Calculated properties

MgGeP2 (P-4m2)
functional: r2SCAN with independent particles and r2SCAN's gap, at long wavelengths
IPA birefringence Δn(0) in the static limit: 0.039
zero-frequency IPA refractive index n(0): 3.06

GeAs (R3m)
functional: r2SCAN+rVV10
mass density: 5.08 g/cm³
formation energy ΔE_cp relative to the most competing phases: 20 meV/atom
cohesive energy: 3.60 eV atom⁻¹
experimental value: GeAs (tetragonal high-pressure phase (distorted NaCl), quenched, I4mm): density 6.1 g/cm³ (X-ray density)

BiPo (P-3m1)
functional: DFT-r2SCAN
volume: 37.6 Å3/atom

NaAlBr4 (P212121)
functional: r2SCAN+rVV10
mass density: 3.42 g/cm³
formation energy ΔE_cp relative to the most competing phases: -33 meV/atom
cohesive energy: 3.26 eV atom⁻¹

NbV2 (Fd-3m)
functional: DFT-r2SCAN
ρ(300 K) for 8 nm × 8 nm wire from r2SCAN: 114.3 μΩ·cm

ThAlH (Cmcm), wavelength: 633, thickness: 10
functional: r2SCAN+rVV10
lowest principal plasma energy: 2.68 eV
reflectivity at 633 nm: 55 %
LSPR quality factor −ε′/ε″ (λ = 633 nm): 0.01
CIE L*: 80
a* (+ red, − green): -2
CIELAB b*: -3

PtAu (P4/nmm)
functional: DFT-r2SCAN
e-ph-limited resistivity at room temperature, minimised over current direction: 9.32 μΩ·cm
maximum-to-minimum directional resistivity ratio: 1.30
phonon-limited resistivity at 77 K from the Ziman formula (r2SCAN): 2.07 μΩ·cm
temperature coefficient of the phonon-limited resistivity at room temperature in r2SCAN: 0.345 % per K
electron transport lifetime τ_tr at room temperature (Drude model, r2SCAN): 13.4 fs
plasma energy ħω_p (r2SCAN): 6.02 eV

Sn2SeI2 (P-3m1)
functional: r2SCAN+rVV10
min ω_opt(Γ): 41 cm^-1
highest optical phonon frequency for q → 0 including the nonanalytic term: 158 cm^-1
mean wavenumber of the polar vibrational modes: 42 cm^-1

ZrNbP (P-62m)
functional: DFT-r2SCAN
volume: 17.0 Å3/atom
experimental value: ZrNbP (Pnma): volume 17.08 Å³/atom (diffraction)

TlCrSn2Se6 (P-31m)
functional: r2SCAN+rVV10, averaged at 300 K
⟨m_h*⟩: 0.75 m0

CuAuBi2 (P-3m1)
functional: DFT-r2SCAN
calculated E_gap: 0.00 eV

PbThI6 (P312)
functional: HSE06 with spin-orbit coupling
uniaxial spin fraction at the CB edge (HSE06): 69 %
conduction-band-edge spin splitting calculated with HSE06: 13 meV
HSE06 band-gap energy (SOC included): 3.10 eV
fraction of the valence-band-edge spin texture along a single axis (HSE06): 50 %
VB-edge spin splitting Δ_v from HSE06: 124 meV
α_R (CBM, HSE06): 0.27 eV Å

Sr4Bi2O (I4mm)
functional: r2SCAN with spin-orbit coupling
band gap calculated with r2SCAN including spin-orbit coupling: 0.76 eV
topologically nontrivial band gap (r2SCAN): 0.00 eV

LiMg2Bi (Fm-3m)
functional: DFT-r2SCAN
mass density: 4.52 g/cm³
formation energy ΔE_cp relative to the most competing phases: 301 meV/atom
cohesive energy: 1.92 eV atom⁻¹
total DOS at the Fermi energy: 0.32 per eV per atom

ZrSe3 (P21/m)
functional: HSE06+D3
E_form: -1.26 eV atom⁻¹

ZnW2O5Cl4 (I-4m2)
functional: DFT-HSE06
calculated direct band gap: 1.45 eV

Ge5Te4I2 (C2)
functional: a switching path
ideal switching field: 0.5 MV/cm

BaTiO3 (P4bm)
functional: DFT-r2SCAN
static dielectric constant: 73.4
experimental value: BaTiO3 (perovskite, P4mm): static permittivity 1700 (ceramic)

Yb2Sn (P63/mmc)
functional: DFT-PBEsol
fully quasi-harmonic average linear thermal expansivity at room temperature using the PBEsol functional: 19.7 ppm/°C
fraction of the positive thermal expansion canceled by negative-Grüneisen modes at room temperature (PBEsol): 0.0 %
PBEsol adiabatic pressure derivative of temperature (∂T/∂p)_S at room temperature: 10.1 K/GPa

NaAgAs2S4 (P1)
functional: DFT-r2SCAN
E_form: -0.41 eV atom⁻¹

LaThTaO6 (P321)
functional: DFT-r2SCAN
magnetic moment per atom: 0.00 μB/atom

K2NiTe2 (Immm)
functional: r2SCAN+rVV10
volume: 30.5 Å3/atom

MgSnP2 (Pmc21)
functional: DFT-r2SCAN
magnetic moment per atom: 0.00 μB/atom

LiCoTiO4 (Imma)
functional: r2SCAN+rVV10
volume: 9.6 Å3/atom

Hg2AlPSe2 (Imm2)
functional: a calculation of effective masses (r2SCAN on HSE06's structure, without spin-orbit coupling)
lowest hole effective mass in any crystal direction: 0.13 m0
largest principal effective mass of holes: 2.57 m0
VB1–VB2 splitting at the VBM: 0.28 eV
minimum energy separation to the next conduction band for states near the CBM: 2.20 eV
minimum VB1–VB2 splitting over states near the VBM: 0.20 eV
r2SCAN mean effective mass m* of the heavier carrier type: 0.31 m0

TiAu4 (I4/m)
functional: DFT (LDA)
TD-DFT optical penetration depth δ_p at λ = 30.4 nm: 7.1 nm
TD-DFT optical penetration depth δ_p at λ = 58.4 nm: 5.5 nm
TDDFT reflectance at 30.4 nm: 3.3 %
TDDFT reflectance at 58.4 nm: 16.6 %

KGaSe2 (C2/c)
functional: r2SCAN+rVV10
static dielectric constant: 7.6

RbOH·H2O (Cm)
functional: DFT-r2SCAN
mass density: 2.86 g/cm³
formation energy ΔE_cp relative to the most competing phases: -26 meV/atom

Nb2Sn4Sb (P4/mbm)
functional: DFT-r2SCAN
magnetic moment per atom: 0.00 μB/atom

RbCaTaO4 (R-3)
functional: DFT-r2SCAN
high-frequency dielectric constant ε_∞: 2.61
min ω_opt(Γ): 54 cm^-1
highest optical phonon frequency for q → 0 including the nonanalytic term: 871 cm^-1

PdAu2Cd (P4/mmm)
functional: DFT-r2SCAN
e-ph-limited resistivity at room temperature, minimised over current direction: 3.45 μΩ·cm
maximum-to-minimum directional resistivity ratio: 2.52
phonon-limited resistivity at 77 K from the Ziman formula (r2SCAN): 0.89 μΩ·cm
temperature coefficient of the phonon-limited resistivity at room temperature in r2SCAN: 0.34 % per K
electron transport lifetime τ_tr at room temperature (Drude model, r2SCAN): 29.5 fs
plasma energy ħω_p (r2SCAN): 6.20 eV

PdGeSb (P213)
functional: DFT-r2SCAN
volume: 20.8 Å3/atom